| formula | space group | theory | least direct gap by evGW0 [eV] | experiment |
|---|---|---|---|---|
| CaCd2P2 | P-3m1 | evGW0 from r2SCAN | 1.70 | band gap = 1.58 eV (powder, photoluminescence) |
| Ca2YNbO6 | P21/c | evGW0 from r2SCAN | 6.02 | - |
| C4N4Te | #19 | evGW0 from r2SCAN | 4.12 | - |
| MoZn3N4 | #31 | evGW0 from r2SCAN | 3.78 | - |
| AlAgSiTe4 | #82 | evGW0 from r2SCAN | 2.79 | - |
| SnIn2ZnP4 | #121 | evGW0 from r2SCAN | 1.60 | - |
| AlGaAsP | #160 | evGW0 from r2SCAN | 2.45 | - |
| WMg3N4 | #31 | evGW0 from r2SCAN | 5.62 | - |
| cadmium germanium nitride | #33 | evGW0 from r2SCAN | 2.44 | - |
| magnesium zirconium trioxide | #148 | evGW0 from r2SCAN | 7.36 | - |
| zinc blende boron monoarsenide | - | evGW0 from r2SCAN | 4.38 | smallest direct gap = 4.12 eV (298 K, ellipsometry) |
| LaAsO3 | #11 | evGW0 from r2SCAN | 5.29 | - |
| Ag2CdO4 | I41/amd | evGW0 from r2SCAN | 2.43 | - |
| Ga2SiS | #122 | evGW0 from r2SCAN | 2.46 | - |
| Cd2CaAs2 | #164 | evGW0 from r2SCAN | 1.08 | - |
| Mg3In2Se6 | R3 | evGW0 from r2SCAN | 2.77 | - |